MoCoSi (F-43m)
functional: PBEsol
average DOS within approximately ±0.2 eV of the Fermi level: 1.349 states/eV per atom
average Fermi velocity: 1.867 10⁵ m/s
near-E_F spin polarization: 32.12 %
G_H: 89.30 GPa
E_VRH: 236.3 GPa
C11: 341.3 GPa

AlScBN3 (P3m1)
functional: rev-vdW-DF2
effective mass of electrons: 0.77 m_0

wurtzite InN, -2.25% isotropic strain within the (10-10) plane
functional: PBE
lowest ω_opt(Γ) (< 0 if imaginary): 81.92 cm⁻¹

Au6STeCl2 (C2)
functional: PBE
formation energy: 0.09 eV/atom

B6N5P (R3)
functional: PET-OMat-S (machine-learned potential)
G_H: 294.9 GPa
E_VRH: 666.7 GPa
C11: 737.5 GPa
C12: 132.2 GPa
C13: 43.20 GPa
C33: 794.6 GPa

Al5Sb4Bi (R3m)
functional: PBE
average volume per atom: 30.8 Å³ per atom

PtTiSe4, 2D form, in the unit cell of SnPtSe4
functional: HSE03
ionization potential: 6.08 eV

AlInSc4N6 (C2/m), -2% uniaxial deformation along [001]
functional: r2SCAN
lowest ω_opt(Γ) (< 0 if imaginary): 128.3 cm⁻¹
average ε_∞: 8.153
long-wavelength index of refraction (isotropic average): 2.855

Sn2Ni3Sb2 (C2/m)
functional: LAK
remark: doubtful: it includes the strain energy of another functional's geometry
formation energy: 0.01 eV/atom

beta-Si3N4 (P63/m)
functional: r2SCAN
average volume per atom: 10.4 Å³ per atom
measured: volume 10.39 Å³/atom (150 K, diffraction)

CsAuSe (Cmcm), +1.5% biaxial strain in the (001) plane
functional: r2SCAN
remark: without LO-TO splitting
highest-frequency Γ mode without LO–TO splitting: 229 cm⁻¹

L12 ScAl3 (Pm-3m)
functional: PBEsol
crystal density: 3.105 g/cm^3
nearest-neighbor distance averaged over all atoms: 2.877 Å
cell parameter a: 4.068 Å
mean distance between the aluminum site and the 12 closest atoms: 2.877 Å
measured: density 3.032 g/cm³ (X-ray density), a = 4.103 Å (L12 ordered cubic, 300 K)

HfSiC2 (P6_3mc), ordered, space group P3m1, 50% unlike pairs
functional: PBEsol
remark: doubtful: it includes the strain energy of another functional's geometry
total energy with respect to the P3m1 configuration with 25% unlike-atom pairs: 59.90 meV/atom

matlockite-type BiOI, (001) biaxial strain, ε_∥ = +1.6%, ε_⊥ = 0
functional: HSE06@PBE
calculated smallest direct gap: 2.382 eV
measured: unstrained BiOI (P4/nmm): smallest direct gap 1.94 eV (298 K, optical absorption)

Fe3Co3Pb2C2 (Pmmm), +1.5% biaxial strain in the (100) plane, other dimensions held
functional: PBEsol
nearest-neighbor distance averaged over all atoms: 2.101 Å
shortest Fe nearest-neighbour distance: 1.923 Å
first-shell Fe bond distance (max.): 1.968 Å

Ga2Ca (P6/mmm), initialized in the P6/mmm phase
functional: LDA
formation energy: -0.56 eV/atom
measured: Ga2Ca (P63/mmc): formation enthalpy -116 kJ/mol (give or take 0.05, at 298 K, by liquid-gallium solution calorimetry)